Rb4Si2GeCS2 (space group Cm)
functional: GLLB-SC
calculated direct gap Eg,dir: 2.651 eV

CuPt-ordered In2PAs (space group #160), (0001)-plane biaxial strain: +2%
functional: SCAN
calculated VBM–CBM gap: 0.23 eV

Al2BP3 (space group #156)
functional: HSE06
calculated VBM–CBM gap: 1.75 eV

CdSiCTe (space group #156)
functional: LDA
calculated VBM–CBM gap: 0.00 eV

GaSn (space group #39)
functional: revPBE
mean atomic volume: 27.8 Å^3/atom

GeZnSnO4 (space group Pmma)
functional: PBE
calculated VBM–CBM gap: 0.00 eV

Bi2CdGd (space group #191)
functional: PBE+U
magnetic moment: 0.00 μB per atom

Hf2GeTiO8 (space group #111)
functional: CHGNet 0.3.0 (machine-learned potential)
mean atomic volume: 10.5 Å^3/atom

HfVO4, sheet
functional: PBEsol
spin polarisation of the electronic states near the Fermi level: 100 %
maximum site-projected spin moment: 1.011 Bohr magnetons

TaTi3Si2Ge2 (space group #47)
functional: PET-OMAD-S (machine-learned potential)
Voigt–Reuss–Hill shear modulus: 45.20 GPa
Young's modulus E in the Hill approximation: 122.3 GPa
Hill-averaged Poisson ratio: 0.353
longitudinal sound velocity vl (polycrystalline): 5.263 km s⁻¹
polycrystalline shear wave velocity: 2.509 km s⁻¹
elastic-constant Debye temperature TD: 339.1 K

CoPS3 (cobalt phosphorus trisulfide) (space group #12)
functional: optB88-vdW
DOS within ~0.2 eV of EF: 0.343 states/eV per atom
spin polarisation of the electronic states near the Fermi level: 86.60 %
maximum site-projected spin moment: 0.824 Bohr magnetons
experiment: ordered moment 3.4 μB (monoclinic layered van der Waals, for Co, neutron diffraction)

SiWO5 (space group #6)
functional: CHGNet 0.3.0 (machine-learned potential)
mean atomic volume: 13.7 Å^3/atom

Zn2CdMgTe4 (space group #8), +2.25% (001) biaxial strain, out-of-plane dimension fixed
functional: PBE0@PBE
calculated VBM–CBM gap: 2.36 eV

InScN2 (space group P4/mmm)
functional: HSE03
calculated direct gap Eg,dir: 1.876 eV

Zn5Mg3Se2Te6 (space group #160)
functional: PET-OMat-S (machine-learned potential)
minimum optical phonon frequency ω_min at the Γ point (imaginary modes negative): 17.30 1/cm

orthorhombic germanium selenide, uniaxial strain ∥ [001]: -1.5%
functional: r2SCAN+rVV10
remark: doubtful: two programs disagree under rev-vdW-DF2
lattice constant a: 11.03 Å
experiment: GeSe (Pnma): a = 10.82, b = 3.85, c = 4.4 Å (diffraction, on the paper's own axes)

NiPtTa2Si2 (space group #11)
functional: MACE-MPA-0 (machine-learned potential)
mean atomic volume: 14.3 Å^3/atom

NbTa2SbO10 (space group #6)
functional: PET-OMAD-S (machine-learned potential)
minimum optical phonon frequency ω_min at the Γ point (imaginary modes negative): -36.33 1/cm

BaSrHfTiO6 (space group F-43m)
functional: r²SCAN
calculated direct gap Eg,dir: 2.919 eV

K3Na3Cu6As4 (space group Cm), -0.75% biaxial strain in the (001) plane
functional: PBEsol
mean atomic volume: 21.5 Å^3/atom

NiO (nickel oxide) (space group #216)
functional: r²SCAN
magnetic moment: 1.00 μB per atom

IrCo3 (space group Cmc21), +1.6% biaxial strain in the (001) plane
functional: PBE
calculated VBM–CBM gap: 0.00 eV

In4AuCo (space group #166), (10-10)-plane biaxial strain: +1.2%
functional: PBE
lattice constant a: 4.511 Å
c-axis length: 22.78 Å
calculated density: 8.773 g/cm3
mean nearest-neighbour distance: 2.694 Å
d_min(In–first shell): 2.632 Å
maximum first-shell In–neighbour separation r_max: 3.223 Å

SiSn (space group #221)
functional: LDA
remark: doubtful: it includes the strain energy of another functional's geometry
energy relative to the R-3m phase: 177.5 meV/atom